Calculated properties

## MnSbSe2I (C2/m)
r2SCAN meta-GGA results
lattice constant a: 13.47 Å
lattice constant b: 4.044 Å
lattice constant c: 10.26 Å
β of the conventional cell: 91.73 °
experiment: a = 13.319, b = 4.036, c = 10.105 Å (153 K, X-ray diffraction, on the paper's own axes)

## RuCoPtNi (P4mm), (110) surface, 5.6 Å film
DFT (PBEsol) results
surface energy: 2.80 J/m²

## InGa2P2Sb (P3m1), neutral P vacancy (next to 4 Ga), 24-atom cell, from the pure elements
DFT (PBEsol) results
formation energy: 2.14 eV

## AlB2-type TaB2 (P6/mmm), neutral B vacancy, 24-atom cell
r2SCAN meta-GGA results
density of states within about 0.4 eV of the Fermi level: 0.251 states/eV per atom

## alpha-quartz SiO2 (P3121), (0001) surface, 9.2 Å film
PBEsol+D3(BJ) results
electron affinity: 4.92 eV
experiment: SiO2 (amorphous): electron affinity 0.9 eV (298 K)

## SnSiO4(100) surface (C2, no. 5), slab thickness = 10.0 Å
DFT (PBE) results
mean distance to the nearest neighbour: 1.740 Å
distance between the film's outermost nuclei: 9.193 Å
shortest distance between two atoms: 1.590 Å

## CsCl-type PdMg(110) surface, slab thickness = 4.5 Å
DFT (PBE) results
surface energy: 1.05 J/m²

## Si
GW (G0W0@PBE) results
calculated band gap: 1.07 eV
experiment: band gap 1.1 eV (bulk)

## In2CuAgS4 (I-4, no. 82), neutral Ag-on-Cu antisite defect, supercell of 32 atoms
DFT (PBE) results
mean outward shift of the defect site's first shell of neighbours: 0.188 Å
largest shift of a host atom: 0.195 Å

## PtSnS2Se2 (P2/m, no. 10)
MACE-MPA-0+D3(BJ) (machine-learned potential) results
remark: without LO-TO splitting
highest zone-center phonon frequency: 300 cm⁻¹

## Al4Ga2PAs5 (P3m1, no. 156), Ge-for-As substitution (site 5 of 5), 1-in-15 replacement
DFT-LDA results
substitution energy: 1.76 eV

## CuAuInSb(11-20) surface (P3m1, no. 156), slab thickness = 8.6 Å
DFT (PBEsol) results
work function: 4.41 eV

## L11 CuNi(11-20) surface, slab thickness = 3.7 Å
DFT-LDA results
density of states within about 0.2 eV of the Fermi level: 1.629 states/eV per atom

## rutile GeO2 (P42/mnm), (100) surface, 4.5 Å film
DFT (PBE) results
calculated band gap: 2.46 eV
experiment: bulk GeO2 (rutile, P42/mnm): band gap 4.6 eV

## MgHgZn3S5 (Cm), neutral Zn vacancy (site 1 of 3), 30-atom cell, from the pure elements
DFT (PBE) results
formation energy: 3.86 eV

## Pb3CdSn2Se6 (Cmmm)
PET-OMat-S (machine-learned potential) results
formation energy: -0.50 eV per atom

## ZnCd3S2Te2 (Cmm2, no. 35)
DFT (PBE) results
volume: 29.0 Å³ per atom

## cubic SrF2 (Fm-3m), (111) surface, 6.6 Å film
HSE06@PBE results
ionization potential: 9.47 eV
experiment: SrF2 (Fm-3m): ionisation energy 10.96 eV (printed as work function, Fermi energy plus half the gap)

## Pd3Pt2(100) surface (C2/m, no. 12), slab thickness = 8.1 Å
WC results
density of states within about 0.2 eV of the Fermi level: 2.061 states/eV per atom

## ZrHfCN(11-20) surface (R3m, no. 160), slab thickness = 8.2 Å
DFT (PBE) results
surface energy: 3.01 J/m²

## L12 MgAg3(111) surface, slab thickness = 4.8 Å
DFT (PBE) results
remark: doubtful: the k-mesh, or the interpolation on it, may be too coarse
density of states within about 0.2 eV of the Fermi level: 0.361 states/eV per atom

## InHf (Pnma, no. 62)
PET-OMat-S (machine-learned potential) results
formation energy: 0.01 eV per atom

## ScOs2 (P63/mmc)
DFT (PBE) results
density of states within about 0.4 eV of the Fermi level: 0.924 states/eV per atom

## Zr2HfSe5Te (Cm, no. 8), 2D form, 2 monolayers
PBE+D3(BJ) results
mean distance to the nearest neighbour: 2.690 Å
height between the outermost atoms: 9.689 Å
mean spacing of the layers: 6.214 Å

## VNbBiTaLi4O12 (R3, no. 146)
DFT (PBEsol) results
density: 6.007 g/cm³
mean distance to the nearest neighbour: 1.908 Å
lattice constant a: 5.127 Å
lattice constant c: 27.44 Å
mean distance from Nb to its 6 nearest neighbours: 1.996 Å
mean distance from V to its 6 nearest neighbours: 1.892 Å

## TaSe2 (P6_3/mmc, no. 194), P-for-Se substitution, 1-in-16 replacement
PBE+D3(BJ) results
density of states within about 0.4 eV of the Fermi level: 0.645 states/eV per atom

## Pd3TiSi3Ge (Pm, no. 6)
DFT (PBEsol) results
density of states within about 0.4 eV of the Fermi level: 0.483 states/eV per atom

## Bi2Sb2STe2Se3 (Pm)
r2SCAN+D4 results
remark: doubtful: it includes the strain energy of another functional's geometry
formation energy: -0.28 eV per atom

## Hg2Mg2S3Se(11-20) surface (R3m, no. 160), slab thickness = 6.3 Å
r2SCAN meta-GGA results
calculated band gap: 2.07 eV

## 1T-SnSe2 (P-3m1, no. 164), 2D form, 3 monolayers
HSEsol results
ionization potential: 6.48 eV

## Cd3Se2Te(11-20) surface (P3m1, no. 156), slab thickness = 9.0 Å
HSE06@PBE results
calculated band gap: 1.95 eV

## orthorhombic SnAg3
DFT (PBE) results
lattice constant a: 4.898 Å
lattice constant b: 6.059 Å
lattice constant c: 5.234 Å
density: 9.457 g/cm³
mean distance to the nearest neighbour: 2.981 Å
shortest distance between two atoms: 2.973 Å
experiment: a = 4.78, b = 5.968, c = 5.184 Å (diffraction, on the paper's own axes), density 9.93 g/cm³ (Cu3Ti type (oP8))